Benchmark for Fe7(PO4)6 (P-1)

Volume
- calculated, r2SCAN+U: 11.23 Å³/atom
- expt.: 11.43 Å³/atom (diffraction)